DFT results

MACE-MPA-0 (machine-learned potential) gives tetragonal Ba₂CuHgO₄ [P4/mmm, tetragonal] (remark: without LO-TO splitting) a highest Γ-point phonon frequency of 586 cm-1.

HSE06@PBE gives tetragonal ordered In₀.₅Al₀.₅P [P4̄m2, tetragonal] a calculated energy band gap of 2.26 eV. In experiments on In0.5Al0.5P (alloy, F-43m), the smallest direct gap is 2.69 eV (film, 5 K).

SCAN predicts that MgAl2ZrO6 [P4/mmm] (remark: doubtful) has a hole effective mass (harmonic mean over directions) of 1.637 m_0.

SevenNet-l3i5+D3(BJ) (machine-learned potential) gives hexagonal C₂SiZr [P6₃mc, hexagonal] a lowest zone-centre optic mode frequency (negative when imaginary) of 44.96 cm-1.

PBE+D3(BJ) gives monoclinic AlBiSe₈Ta₂ [P2, monoclinic] a theoretical density of 7.139 g/cm^3, a mean nearest-neighbor separation of 2.573 Å, an a of 5.876 Å, a cell length b of 7.627 Å, a c-axis lattice parameter of 6.382 Å and a conventional unit-cell parameter β of 90.75 °.

MACE-MPA-0 (machine-learned potential) gives cubic FeIn₄MnO₈ [F4̄3m, cubic] (remark: not the ground state) an atomic volume of 13.7 Å³ per atom.

MACE-MPA-0 (machine-learned potential) predicts that orthorhombic K₃Nb₂O₉Ta [Cmmm, orthorhombic] (under biaxial strain of +1.6% in the (001) plane, other dimensions fixed) has an energy difference ΔE with respect to the unstrained lattice of 8.484 meV/atom and an average in-plane stress (tensile positive) of 6.153 GPa.

LDA gives tetragonal AlFeLa₂O₆ [P4/mmm, tetragonal] an a of 3.742 Å, a c-axis lattice parameter of 7.544 Å, a theoretical density of 7.177 g/cm^3 and a mean nearest-neighbor separation of 2.025 Å.

PBEsol gives CLYC (Cl₆Cs₂LiY) (ε_[110] = +1%, uniaxial) a static dielectric constant of 10.4.

LDA predicts that Ge3Si [P-3m1] (remark: without LO-TO splitting) has a highest Γ-point phonon frequency of 398 cm-1.

HSE06 predicts that wurtzite GaP has a calculated direct gap Eg,dir of 1.982 eV. In the lab, GaP (P63mc) shows a band gap of 2.19 eV (nanostructure, film, 10 K, photoluminescence excitation).

PBEsol predicts that hexagonal Ba₂CuTe₃ [P6̄, hexagonal] (at 8 gigapascals) (remark: doubtful) has a total DOS at the Fermi energy of 0.222 states/eV per atom.

CHGNet 0.3.0 (machine-learned potential) gives tetragonal O₂V [I4₁/amd, tetragonal] an atomic volume of 11.4 Å³ per atom. As measured, O2V (P21/c) has a volume of 9.79 Å³/atom (diffraction).

PBE gives BaMgTe2O7 [Ama2] (-1.5% uniaxial strain along [100]) an energy difference ΔE with respect to the unstrained lattice of 1.947 meV/atom and a uniaxial normal stress (compression negative) of -2.734 GPa.

r2SCAN+rVV10 predicts that an ultrathin sheet of BP has a calculated energy band gap of 1.08 eV.

PBEsol predicts that cubic CoPt [Pm3̄m, cubic] (using the CoFe cell parameters) has a DOS near EF (about ±0.2 eV) of 1.756 states/eV per atom, a spin polarization near the Fermi level of -45.02 %, an elastic modulus C12 of 544.5 GPa, an elastic modulus C44 of 257.1 GPa and a maximum atom-resolved spin moment of 1.195 μ_B. Measurements on unstrained CoPt (CuAuI type, P4/mmm) find an ordered moment of 1.6 μB (for Co, ordered).

PBE+U predicts that monoclinic F₁₄Hf₂Li₂Mn [C2/m, monoclinic] has a maximum atom-resolved spin moment of 3.340 μ_B.

PBEsol gives B1 AlN (ε_[111] = +2%, uniaxial) an energy difference ΔE with respect to the unstrained lattice of 6.414 meV/atom and a uniaxial normal stress (compression negative) of 12.99 GPa.

SCAN predicts that tetragonal ordered InP₀.₅As₀.₅ [P4̄m2, tetragonal] (-0.8% isotropic strain within the (110) plane) has a calculated energy band gap of 0.47 eV.

LDA predicts that rhombohedral ordered Sn₀.₁Si₀.₄Ge₀.₅ [R3m, rhombohedral] (remark: doubtful: it includes the strain energy of another functional's geometry) has an enthalpy of formation of 0.09 eV per atom.

PBE+D3(BJ) predicts that hexagonal MoS₂Te₂Ti [P6̄m2, hexagonal] has a DOS near EF (about ±0.2 eV) of 0.659 states/eV per atom, a spin polarization near the Fermi level of 30.92 % and a maximum atom-resolved spin moment of 0.202 μ_B.

HSEsol predicts that tetragonal ordered Ge₀.₅Si₀.₅S₂ [P4̄m2, tetragonal] has a calculated direct gap Eg,dir of 2.704 eV.

LDA (VWN) predicts that hexagonal AlAsBN [P6̄m2, hexagonal] has a CBM effective mass of 0.25 m_0.

PBEsol gives monoclinic O₅PbW [Pm, monoclinic] a calculated direct gap Eg,dir of 1.057 eV.

PBE predicts that trigonal AsGaInP [P3m1, trigonal] (ε_[0001] = -2%, uniaxial) has an energy difference ΔE with respect to the unstrained lattice of 3.910 meV/atom and a uniaxial normal stress (compression negative) of -2.455 GPa.

r²SCAN gives tetragonal Hf₂Na₂O₅ [P4/mmm, tetragonal] a calculated energy band gap of 2.47 eV.

PBE gives monoclinic C₅Nb₆ (ε_[100] = -2.4%, uniaxial) a maximum first-shell C–neighbour separation r_max of 2.278 Å and an average transverse strain of 0.595 %.

PBE predicts that rhombohedral C₆Si₅Sn [R3, rhombohedral] (-2.25% axial strain along [11̄00] at fixed cross-section) has an energy difference ΔE with respect to the unstrained lattice of 8.314 meV/atom and a uniaxial normal stress (compression negative) of -10.36 GPa.

LDA predicts that rhombohedral AlAuC₂O₆ [R3̄, rhombohedral] has a theoretical density of 5.739 g/cm^3, a mean nearest-neighbor separation of 1.462 Å, an a of 4.632 Å, a c-axis lattice parameter of 16.07 Å and an average distance from the Au site to its 6 nearest neighbors of 2.455 Å.

PBEsol+U predicts that cubic perovskite KMnF3 [Pm-3m] has an atomic volume of 15.0 Å³ per atom. Experiment gives it a volume of 14.70 Å³/atom (298 K, diffraction).

PBE predicts that SnGe3O8 [P3m1] (remark: doubtful) has a hole effective mass (harmonic mean over directions) of 2.671 m_0.

PBEsol gives orthorhombic CrN₃TiZr [Imm2, orthorhombic] (+1% isotropic strain within the (001) plane) a magnetic moment of 0.36 μ_B/atom.